DFT results

* Li(H$_2$SeO$_3$)(HSeO$_3$) (lithium trihydrogen selenite) (Pc, #7): HSE06 electronic permittivity 2.87, refractive index 1.69, birefringence 0.049, reflectance below the gap 0.066, electronic polarisability 11.9 Å³ per formula unit
* K2Cu2ThS4 (C2/m): HSE06 electronic permittivity 4.95, refractive index 2.23, birefringence 0.387, reflectance below the gap 0.144, electronic polarisability 28.3 Å³ per formula unit
* In3PO4 (P63): r2SCAN electronic permittivity 6.75, ionic permittivity 12.8, refractive index 2.60, birefringence 0.485, reflectance below the gap 0.197, electronic polarisability 22.8 Å³ per formula unit
* AlTi2O5 (Cmcm): PBEsol+U electronic permittivity 4.66, ionic permittivity 10.3, refractive index 2.16, birefringence 0.023, reflectance below the gap 0.135, electronic polarisability 11.6 Å³ per formula unit
* BiGa$_2$S$_4$ (P4/nnc, #126): r2SCAN electronic permittivity 6.34, ionic permittivity 8.23, refractive index 2.52, birefringence 0.035, reflectance below the gap 0.186, electronic polarisability 26.7 Å³ per formula unit
* SrNbF$_7$ (P2$_1$/m, #11): r2SCAN electronic permittivity 2.48, ionic permittivity 6.32, refractive index 1.57, birefringence 0.032, reflectance below the gap 0.050, electronic polarisability 9.27 Å³ per formula unit
* Cu$_2$ZrSn$_2$S$_5$ (C2/m, #12): r2SCAN (remark: has imaginary modes) electronic permittivity 13.1, refractive index 3.62, birefringence 0.631, reflectance below the gap 0.321, electronic polarisability 39.4 Å³ per formula unit, highest polar longitudinal frequency 321 cm-1
* Ba3MgRhO6 (R-3c): HSE06 electronic permittivity 4.56, refractive index 2.13, birefringence 0.064, reflectance below the gap 0.131, electronic polarisability 21.7 Å³ per formula unit
* GdNiBi (F-43m): HSE06 electronic permittivity 17.9, refractive index 4.24, birefringence 0.000, reflectance below the gap 0.382, electronic polarisability 13.9 Å³ per formula unit
* Ca$_2$MnSbO$_6$ (P$\bar{1}$, #2): HSE06 electronic permittivity 4.17, refractive index 2.04, birefringence 0.100, reflectance below the gap 0.117, electronic polarisability 14.4 Å³ per formula unit
* Ba$_2$ZnV$_2$O$_8$ (P2$_1$/c, #14): HSE06 electronic permittivity 3.41, refractive index 1.85, birefringence 0.024, reflectance below the gap 0.089, electronic polarisability 21.1 Å³ per formula unit
* AgAuSe (Cmcm, #63): HSE06 electronic permittivity 7.99, refractive index 2.83, birefringence 0.093, reflectance below the gap 0.228, electronic polarisability 11.9 Å³ per formula unit
* CaTiRuO$_6$ (P$\bar{3}$, #147): HSE06 electronic permittivity 7.30, refractive index 2.70, birefringence 0.995, reflectance below the gap 0.211, electronic polarisability 18.2 Å³ per formula unit
* Ba$_3$MgGe$_2$O$_8$ (P$\bar{3}$m1, #164): HSE06 electronic permittivity 3.33, refractive index 1.83, birefringence 0.059, reflectance below the gap 0.085, electronic polarisability 21.9 Å³ per formula unit
* Hf(SeO4)2 (P-3m1): HSE06 electronic permittivity 3.00, refractive index 1.73, birefringence 0.061, reflectance below the gap 0.072, electronic polarisability 15.2 Å³ per formula unit
* Sn2P2Se6 (Pc): HSE06 electronic permittivity 8.85, refractive index 2.97, birefringence 0.124, reflectance below the gap 0.247, electronic polarisability 45.2 Å³ per formula unit
* gamma-sodium ferrite: HSE06 electronic permittivity 3.45, refractive index 1.86, birefringence 0.046, reflectance below the gap 0.090, electronic polarisability 5.96 Å³ per formula unit
* NiCo$_5$O$_{12}$ (P$\bar{1}$, #2): r²SCAN+U+rVV10 and HSE06 electronic permittivity 8.36, ionic permittivity 3.45, refractive index 2.89, birefringence 1.485, reflectance below the gap 0.236, electronic polarisability 30.0 Å³ per formula unit
* K$_2$AgTaS$_4$ (Fddd, #70): HSE06 electronic permittivity 3.90, refractive index 1.98, birefringence 0.251, reflectance below the gap 0.108, electronic polarisability 25.4 Å³ per formula unit
* h-boron nitride (P6$_3$/mmc, #194): r²SCAN and r²SCAN+rVV10 electronic permittivity 3.91, ionic permittivity 1.32, refractive index 1.98, birefringence 0.516, reflectance below the gap 0.108, electronic polarisability 2.10 Å³ per formula unit [experiment: electronic permittivity 4.95 (hexagonal, in the basal plane, 300 K), refractive index 1.8 (hexagonal (graphite-like), 300 K, infrared), size of the birefringence 0.9 (hexagonal layered (hBN), single crystal, at 250 nm, optically negative, imaging spectroscopic ellipsometry)]
* Y$_2$(SO$_4$)$_3$ (yttrium sulfate) (R$\bar{3}$c, #167): HSE06 electronic permittivity 2.25, refractive index 1.50, birefringence 0.015, reflectance below the gap 0.040, electronic polarisability 20.4 Å³ per formula unit
* Pr(OH)$_3$ (praseodymium hydroxide) (P6$_3$/m, #176): HSE06 electronic permittivity 3.01, refractive index 1.74, birefringence 0.053, reflectance below the gap 0.072, electronic polarisability 6.60 Å³ per formula unit
* Mg2ZnSe2S (Cmc21): HSE06 electronic permittivity 4.55, refractive index 2.13, birefringence 0.025, reflectance below the gap 0.131, electronic polarisability 18.5 Å³ per formula unit
* Bi2Pd2O7 (Fd-3m): HSE06 electronic permittivity 8.83, refractive index 2.97, birefringence 0.000, reflectance below the gap 0.246, electronic polarisability 24.2 Å³ per formula unit
* spinel cobalt ferrite (Fd$\bar{3}$m, #227): HSE06 electronic permittivity 5.11, refractive index 2.26, birefringence 0.000, reflectance below the gap 0.149, electronic polarisability 10.4 Å³ per formula unit [experiment: refractive index 2.48 (at 589 nm)]
* Cu$_2$CdSiSe$_2$S$_2$ (Fmm2, #42): HSE06 electronic permittivity 6.64, refractive index 2.58, birefringence 0.080, reflectance below the gap 0.194, electronic polarisability 25.8 Å³ per formula unit
* orthorhombic aluminum molybdate: HSE06 electronic permittivity 2.94, refractive index 1.71, birefringence 0.022, reflectance below the gap 0.069, electronic polarisability 24.3 Å³ per formula unit
* SmSnF$_7$ (P2$_1$/c, #14): HSE06 electronic permittivity 2.12, refractive index 1.46, birefringence 0.005, reflectance below the gap 0.035, electronic polarisability 8.89 Å³ per formula unit
* Ca$_3$MoO$_6$ (C2/m, #12): HSE06 electronic permittivity 4.08, refractive index 2.02, birefringence 0.036, reflectance below the gap 0.114, electronic polarisability 15.8 Å³ per formula unit
* Mg2GaSbO6 (R3): HSE06 electronic permittivity 3.54, refractive index 1.88, birefringence 0.001, reflectance below the gap 0.094, electronic polarisability 11.4 Å³ per formula unit
* BiMn(BO$_3$)$_2$ (P$\bar{1}$, #2): r²SCAN+U and HSE06 electronic permittivity 4.42, ionic permittivity 13.8, refractive index 2.10, birefringence 0.231, reflectance below the gap 0.126, electronic polarisability 13.8 Å³ per formula unit
* BaGd$_2$ZnO$_5$ (Pnma, #62): HSE06 electronic permittivity 4.10, refractive index 2.03, birefringence 0.022, reflectance below the gap 0.115, electronic polarisability 15.6 Å³ per formula unit